First-principles data

rutile TiO2 (P42/mnm), (001) surface, 7.3 Å film
functional: LDA
IP: 6.0 eV
experiment: ionisation energy 7.57 eV (single crystal, (001) face, UPS work function plus XPS valence-band edge)

iron(II) chloride (FeCl2) (P42/mnm, tetragonal), (100) facet, t_film = 11.9 Å
functional: LDA
remark: not the ground state
electron work function: 5.7 eV

SiP, sheet
functional: LDA
IP: 6.0 eV

sphalerite (zinc sulphide)
functional: r2SCAN
lattice parameter along the a axis: 5.387 Å
experiment: a = 5.41 Å (cubic, 300 K)